DFT results

[LDA] Mg-Y-Al compound MgYAl₄ (space group Immm), (1 0 0)-oriented surface, slab thickness = 8.9 Å: N(E) within ~0.2 eV of EF = 0.524 states/eV per atom
[HSE06] Ga₄NP₂Sb(112̄0) surface (space group P3m1), slab thickness = 3.8 Å: calculated smallest direct gap = 2.678 eV
[HSE06] Sn₂Pb₆Se₃Te₅ (space group Amm2), neutral Se-on-Pb antisite (next to 5 Se and 1 Te), supercell size: 32 atoms: calculated width of the largest electronic gap close to EF = 0.371 eV, calculated energy of the lowest unoccupied state relative to the highest occupied state = 0.000 eV
[HSE12s] ZrPtSi (zirconium platinum silicide) (space group P6₃mc), (101̄0)-oriented surface, slab thickness = 10.9 Å (remark: doubtful: the cells may differ in a second way, such as a distortion that only some of them made, so their differences needn't come from the stated change): WF = 4.68 eV
[HISS+SOC] LiGe₂As₃ (space group Imm2) (remark: doubtful): calculated band gap = 0.68 eV
[HSE06] elpasolite-type FeLiK₂F₆, O substitutional on F, substitution level 1/24: substitution energy = 3.66 eV
[HSE06] CdHgTe₂ (cadmium mercury telluride) (space group P3m1), Li substitutional on Hg (site 2 of 2), substitution level 1/8: calculated width of the largest electronic gap close to EF = 0.837 eV, calculated energy of the lowest unoccupied state relative to the highest occupied state = 0.000 eV
[PET-OMat-S (machine-learned potential)] chalcopyrite CuInS2 (space group I-42d), Br substituting for S, 1 in 16: substitution energy = 0.58 eV
[r²SCAN] Ti-Pd compound TiPd₇ (space group C2/m), Ni substitutional on Pd (next to 12 Pd), substitution level 1/28: a-axis length = 5.512 Å, lattice constant b = 5.512 Å, c-axis length = 8.249 Å, average of the 12 shortest interatomic distances from the doping site = 2.755 Å, volumetric strain based on volume per atom = -0.605 %
[HSE06] Ta4AlSi (space group I422), Mo substituting for Ta, 1 in 16: N(E) within ~0.4 eV of EF = 0.469 states/eV per atom
[r2SCAN+rVV10] Bi₂OS₂ (space group C2/m), two-dimensional crystal, number of layers: 1 (remark: doubtful): hole eff. mass (directional harmonic avg.) = 1.162 m₀
[HSE06] Mg-Zr-Au compound Mg₃ZrAu₂ (space group Pmc2₁), (1 1 0)-oriented surface, slab thickness = 8.1 Å: N(E) within ~0.2 eV of EF = 0.450 states/eV per atom
[OFR2] Ta₃WC₃ (tantalum tungsten carbide) (space group R3m), neutral missing Ta atom (site 2 of 3), supercell size: 28 atoms: N(E) within ~0.4 eV of EF = 0.374 states/eV per atom
[PBEsol] K₂SiP₂ (space group Ibam), Ge substitutional on Si, substitution level 1/6: substitution energy = 0.60 eV
[r²SCAN] La-Sc-Ag compound La₂ScAg (space group P4mm), neutral Ag-on-Sc antisite, supercell size: 32 atoms: mean outward NN displacement Δr around the defect = -0.123 Å, greatest distance moved by any host atom = 0.287 Å
[vdW-DF-cx] Ga₂InN₂As(0 1 0) surface (space group Imm2), slab thickness = 7.3 Å (remark: doubtful): WF = 3.81 eV
[r2SCAN+rVV10] wurtzite BP (space group P63mc), Pd substituting for B, 1 in 36 (remark: doubtful): substitution energy = 3.68 eV
[PBEsol] Sn2Ge3 (space group I41), neutral Ge-on-Sn antisite, 30-atom cell, Sn-rich: energy of formation = -0.05 eV
[r2SCAN+D3(BJ)-ATM] AcHO₂(1 0 0) surface (space group P2₁/m), slab thickness = 17.3 Å: CBM depth below vacuum = 1.13 eV
[PBEsol+DMFT] MoVS₂Te₂ (space group Cm): calculated band gap = 0.00 eV
[r²SCAN] V-Al compound V₅Al₄ (space group I4/mmm), (1 1 0)-oriented surface, slab thickness = 12.2 Å: average distance from each atom to its closest neighbor = 2.570 Å, film thickness t from the outermost nuclear positions = 10.12 Å, closest atom–atom distance = 2.519 Å
[r²SCAN] Sc₂BiO (scandium bismuth oxide) (space group P4/nmm): a-axis length = 4.223 Å, c-axis length = 8.411 Å, calculated density = 6.971 g/cc, average distance from each atom to its closest neighbor = 2.380 Å, closest atom–atom distance = 2.174 Å
[HSE06] hexagonal lanthanum sesquioxide (space group P3̄m1): compression modulus = 123 GPa [observed: bulk modulus = 102 GPa (powder, high-pressure X-ray diffraction)]
[r2SCAN+SOC] silver antimony disulfide (space group Pnma): hole eff. mass (directional harmonic avg.) = 1.423 m₀